Simulation summary

Within LAK, HfZrTi₂Ge₄Si₄ in C222, no. 21 (+0.75% uniaxial deformation along [010]) is found to have a density of states within about 0.4 eV of the Fermi energy of 0.324 states/eV per atom.

Rb₂ClBr in P4/mmm, no. 123 ((001)-plane biaxial strain: +1.5%) was studied in PET-OMAD-S (machine-learned potential), where its energy relative to the unstrained structure equals 1.898 meV per atom and its average in-plane normal stress (+ tensile, − compressive) equals 0.626 GPa.

Within MACE-MPA-0 (machine-learned potential), TiSiO4 in F-43m is found to have a lowest zone-center optical phonon frequency (negative if imaginary) of -57.94 cm⁻¹.

Within DFT-PBEsol, the cesium oxide Cs₂O in Pnnm, no. 58 is found to have an average volume per atom of 32 Å^3/atom. When Cs2O (R-3m) is measured, the volume is 33.10 Å³/atom (diffraction).

Within rev-vdW-DF2, h-BN ((0001)-plane biaxial strain: +3%) is found to have a lattice constant a of 2.585 angstrom, a unit cell dimension c of 6.578 angstrom, a mass per unit volume of 2.165 g cm⁻³, a ⟨dNN⟩ of 1.493 angstrom, a minimum first-shell coordination distance d_min of N of 1.493 angstrom and a longest center-to-vertex distance in the N coordination polyhedron of 1.493 angstrom. Experiment gives unstrained BN (hexagonal (h-BN), P63/mmc) a = 2.504, c = 6.666 Å. Experiment gives unstrained BN (hexagonal, P63/mmc) a density of 2.27 g/cm³ (ceramic, sintered).

the strontium nickel arsenide SrNiAs in P2₁3, no. 198 was studied in DFT-PBE, where its average volume per atom equals 22 Å^3/atom.

Mo₄SSe₆Te in Pm, no. 6 was studied in GFN1-xTB (tight binding) (remark: doubtful: it relaxed to a cell whose proportions differ from the given one's by over 8%), where its lowest zone-center optical phonon frequency (negative if imaginary) equals 27.03 cm⁻¹.

ZrSnS4 in P-4m2 was studied in DFT (LDA), where its average volume per atom equals 21 Å^3/atom.

Within PET-MAD-S 1.6 (machine-learned potential), SbBN₂ in R3, no. 146 (remark: doubtful: it includes the strain energy of another functional's geometry) is found to have a ΔEf of -0.4 eV atom⁻¹.

zinc-blende ZnS in F-43m (+1% uniaxial strain along [110], other dimensions held) was studied in WC, where its energy relative to the unstrained structure equals 0.816 meV per atom and its uniaxial stress (+ tensile, − compressive) equals 1.310 GPa.

Within DFT-PBEsol, AgInCuSn intermetallic in Pm, no. 6 ((001)-plane biaxial strain: +2.4%) is found to have an average volume per atom of 19 Å^3/atom.

Within HSEsol, CuAu-type InGaAs₂ is found to have a calculated Eg of 0.6 eV. In the lab, Ga0.5In0.5As (alloy, F-43m) shows a band gap of 0.75 eV.

Within rev-vdW-DF2, FeTe2 in P-3m1 is found to have a mass per unit volume of 7.548 g cm⁻³, a ⟨dNN⟩ of 2.570 angstrom, a lattice constant a of 3.710 angstrom, a unit cell dimension c of 5.741 angstrom and a minimum pair distance r_min around Fe sites of 2.570 angstrom. Experiment gives FeTe2 (frohbergite, Pnnm) a density of 8.094 g/cm³ (X-ray).

GeGa₂Te₄ in I-4m2, no. 119 was studied in DFT-PBE, where its calculated Eg equals 0.0 eV.

Within PBE+D3(BJ)+U, the lanthanum cerium bromide LaCeBr₆ in P-6, no. 174 is found to have a maximum site-projected spin moment of 0.991 μ_B.

L10 PtNi was studied in DFT-PBEsol, where its average volume per atom equals 13 Å^3/atom.

trigonal Te ((0001)-plane biaxial strain: +2%) was studied in PBE+D3(BJ) (remark: without LO-TO splitting), where its highest-frequency Γ mode without LO–TO splitting equals 128 cm⁻¹. As measured, unstrained Te (trigonal, P3121) has a highest zone-centre phonon of 140 cm⁻¹ (300 K, Raman scattering).

hexagonal La₂O₃ was studied in DFT (r2SCAN), where its C33 equals 135.2 GPa, its C44 equals 62.08 GPa, its isotropic Poisson ratio (VRH) equals 0.355, its polycrystalline P-wave velocity equals 5.157 km s⁻¹, its aggregate shear-wave velocity VS equals 2.447 km s⁻¹ and its Debye temperature ΘD from the average sound velocity equals 322.8 K. Experimentally, it has a Debye temperature of 433 K.

A sheet of GeS was studied in DFT (LDA), where its average electron effective mass equals 0.40 m_e.

Within GW (G0W0 from PBE), tetragonal perovskite PbTiO₃ is found to have a calculated lowest direct bandgap of 4.434 eV.

the strontium calcium chromium oxide SrCaCr₂O₄ in I4/mmm, no. 139 was studied in DFT-PBE (remark: not the ground state), where its ΔEf equals -2.1 eV atom⁻¹.

SnSi₇C₈ in R3m, no. 160 (-1.5% uniaxial deformation along [0001]) was studied in PBEsol+D3 (remark: doubtful: the gap is so narrow that the bands may be crossed or inverted), where its calculated Eg equals 0.1 eV.

Within DFT-PBE, a 2D slab of manganese bismuth sulfide MnBi₂S₄ is found to have a ⟨dNN⟩ of 2.686 angstrom, a z_max − z_min of the atomic positions of 9.616 angstrom, a lattice constant a of 3.943 angstrom and a ⟨dNN⟩ (S site, 3-fold coordination) of 2.680 angstrom.

Within DFT (LDA), the niobium manganese silicide NbMnSi in P-62m, no. 189 ((0001)-plane biaxial strain: +3%) is found to have a density of states within about 0.2 eV of the Fermi energy of 0.914 states/eV per atom, a near-EF spin polarization of 55.96 % and a maximum site-projected spin moment of 0.535 μ_B.

Within DFT (LDA), Mg2SnPF3 in P4/mmm is found to have a mass per unit volume of 3.593 g cm⁻³, a ⟨dNN⟩ of 2.383 angstrom, a lattice constant a of 4.765 angstrom, a unit cell dimension c of 5.196 angstrom and a ⟨dNN⟩ (F site, 4-fold coordination) of 2.454 angstrom.

the rubidium calcium fluoride RbCaF₃ in Pm-3m, no. 221 was studied in DFT-PBEsol (remark: doubtful: two programs disagree under PBEsol), where its static dielectric constant ε0 equals 19.

the cadmium iron niobium oxide CdFeNbO₅ in C2/c, no. 15 was studied in PBE+U, where its average volume per atom equals 14 Å^3/atom.

Within r2SCAN+rVV10, the tin carbide Sn₃C in P3m1, no. 156 is found to have an average volume per atom of 24 Å^3/atom.

Within DFT-PBEsol, the magnesium zinc oxide Mg₄ZnO₅ in I4/m, no. 87 ((001)-plane biaxial strain: -2%) is found to have a strain perpendicular to the (001) plane of 1.542 %.

Within DFT-PBE, the hafnium titanium sulfide Hf₃TiS₈ in P-4m2, no. 115 is found to have an average electron effective mass of 0.20 m_e.

Within LAK, the cobalt telluride CoTe in P6₃/mmc, no. 194 (lattice parameters set to CrTe values) is found to have a density of states within about 0.2 eV of the Fermi energy of 0.892 states/eV per atom, a mean Fermi speed of 2.985 10⁵ m/s, a near-EF spin polarization of -7.04 % and a maximum site-projected spin moment of 2.299 μ_B.

Within PBE+D3(BJ), Ti₂CS₂ in I4/mmm, no. 139 (under 6 GPa) (remark: doubtful) is found to have a density of states within about 0.2 eV of the Fermi energy of 0.292 states/eV per atom.